Computed values

| Crystal | Symmetry | System | Functional | Remark | Phonon-limited basal-plane resistivity at 300 K [μΩ cm] | Phonon contribution to the c-axis resistivity at 300 K [μΩ cm] | Electron-phonon coupling constant λ | Conduction-electron mean free path at 300 K [nm] | experiment |
|---|---|---|---|---|---|---|---|---|---|
| hexagonal Ti4AuAsC2 | P-6m2, No. 187 | using the Ti4AuAsN2 cell parameters | DFT-r2SCAN | - | 45.91 | 95.75 | 0.930 | 3.171 | - |
| rhombohedral ScTaC2 | R-3m, No. 166 | - | DFT-r2SCAN | - | 18.28 | 18.88 | 0.254 | 15.18 | - |
| tetragonal CaZrSb | P4/nmm, No. 129 | - | DFT-r2SCAN | - | 17.85 | 427.4 | 0.158 | 19.01 | - |
| rhombohedral SrCu2Sn | R-3m, No. 166 | - | DFT-r2SCAN | - | 14.72 | 56.46 | 0.369 | 10.48 | - |
| tetragonal ZrTa3C4 | I4/mmm, No. 139 | - | DFT-r2SCAN | doubtful | 20.94 | 24.19 | 0.822 | 4.165 | - |
| hexagonal LuAuGe | P63mc, No. 186 | - | DFT-PBEsol | doubtful | 55.79 | 133.1 | 0.162 | 19.23 | resistivity 90 μΩ cm (polycrystal, 300 K) |
| rhombohedral BaIrNiGa | R3m, No. 160 | - | DFT-r2SCAN | doubtful | 63.23 | 405.1 | 0.355 | 3.744 | - |
| hexagonal CdCu6Si | P-6m2, No. 187 | - | DFT-r2SCAN | - | 11.56 | 6.834 | 0.369 | 11.27 | - |
| tetragonal Pt2Rh | I4/mmm, No. 139 | - | DFT-PBEsol | - | 8.935 | 9.527 | 0.553 | 4.463 | - |
| SrNiGe3 | I4mm | - | DFT-r2SCAN | - | 18.21 | 27.83 | 0.416 | 8.232 | - |
| hexagonal Pt3In | P63/mmc, No. 194 | - | DFT-r2SCAN | - | 54.35 | 24.27 | 0.468 | 3.866 | - |
| trigonal Zr2N | P-31m, No. 162 | using the Zr2O cell parameters | DFT-r2SCAN | - | 143.9 | 93.55 | 0.687 | 1.998 | - |
| tetragonal Y4Zr | I4/m, No. 87 | - | DFT-PBEsol | - | 52.23 | 59.08 | 0.565 | 2.816 | - |
| tetragonal TaWN | P4/nmm, No. 129 | - | DFT-r2SCAN | - | 9.932 | 57.71 | 0.442 | 15.44 | - |
| tetragonal NiCu | I41/amd, No. 141 | - | DFT-r2SCAN | - | 5.843 | 8.628 | 0.094 | 21.69 | - |
| tetragonal CaAgCu | P4/nmm, No. 129 | - | DFT-r2SCAN | - | 7.388 | 24.11 | 0.155 | 20.84 | - |
| tetragonal Hf3RuZn2 | P4/mmm, No. 123 | - | DFT-r2SCAN | - | 35.22 | 21.91 | 0.114 | 14.89 | - |
| BaZn3Al4 | P4/mmm | on the lattice of CaZn3Al4 | DFT-r2SCAN | - | 7.026 | 31.54 | 0.258 | 17.55 | - |
| tetragonal TaMo7 | I4/mmm, No. 139 | - | DFT-r2SCAN | - | 5.483 | 5.901 | 0.309 | 15.26 | - |
| tetragonal ScAlSi | I41md, No. 109 | - | DFT-PBEsol | doubtful | 39.16 | 37.57 | 0.160 | 13.63 | - |
| rhombohedral BaAgZn2 | R3m, No. 160 | - | DFT-r2SCAN | - | 24.15 | 131.2 | 0.709 | 4.794 | - |
| tetragonal ZrRuCoP2 | I-4m2, No. 119 | - | DFT-r2SCAN | - | 45.38 | 19.43 | 0.556 | 4.283 | - |
| hexagonal Au5Cu | P-62m, No. 189 | - | DFT-PBEsol | - | 3.631 | 3.874 | 0.221 | 24.38 | - |
| hexagonal HfPd2Si | P63/mmc, No. 194 | - | DFT-r2SCAN | - | 29.63 | 117.0 | 0.703 | 5.044 | - |